Crystal	Symmetry	Method	Result	measured
orthorhombic Br1 Cl1 Ge1	Pnma, orthorhombic	DFT-HSE06	calculated direct gap Eg^dir 3.62 eV	-
antifluorite disodium sulfide	-	DFT-HSE06	calculated direct gap Eg^dir 3.57 eV	-
rhombohedral hafnium diselenide	R-3m, rhombohedral	DFT-HSE06	calculated direct gap Eg^dir 2.25 eV	HfSe2 (1T, P-3m1): smallest direct gap = 2.02 eV (reflectivity)
Cu2As3P	P-1	DFT-HSE06	calculated direct gap Eg^dir 1.31 eV	-
defect chalcopyrite cadmium gallium selenide	-	DFT-HSE06	calculated direct gap Eg^dir 2.40 eV	smallest direct gap = 2.32 eV (thiogallate, 300 K, allowed transition, optical)
Cs2S	P63/mmc	r2SCAN+rVV10	calculated direct gap Eg^dir 2.83 eV	-
orthorhombic Au1 La1 O3	Pnma, orthorhombic	DFT-HSE06	calculated direct gap Eg^dir 2.70 eV	-
hexagonal tungsten telluride	P-6m2, hexagonal	DFT-HSE06	calculated direct gap Eg^dir 1.43 eV	-
orthorhombic Au1 K3 Sn4	Pmmn, orthorhombic	DFT-HSE06	calculated direct gap Eg^dir 0.75 eV	-
trigonal As2 Cd2 Pb1	P-3m1, trigonal	DFT-HSE06	calculated direct gap Eg^dir 0.36 eV	-
orthorhombic actinium trifluoride	Pmmn, orthorhombic	DFT-PBEsol	calculated direct gap Eg^dir 7.65 eV	-
orthorhombic As1 Ga2 In1 P2	Imm2, orthorhombic	DFT-HSE06	calculated direct gap Eg^dir 1.52 eV; density ρ 4.74 g/cc	-
rhombohedral Ag1 Co1 F6 K2	R-3, rhombohedral	DFT-HSE06	calculated direct gap Eg^dir 4.02 eV	-
rhombohedral Ba1 O2 Tl2	R-3m, rhombohedral	r2SCANh	calculated direct gap Eg^dir 2.69 eV; calculated band gap in the presence of spin-orbit coupling 2.41 eV; density ρ 8.31 g/cc	-
ilmenite CdTiO3	R-3	DFT-HSE06	calculated direct gap Eg^dir 4.76 eV	CdTiO3 (R-3): band gap = 4.03 eV (film, 174.85 nm, UV-Vis transmission)
rhombohedral As1 Ga1 Si2	R3m, rhombohedral	DFT-HSE06	calculated direct gap Eg^dir 1.63 eV	-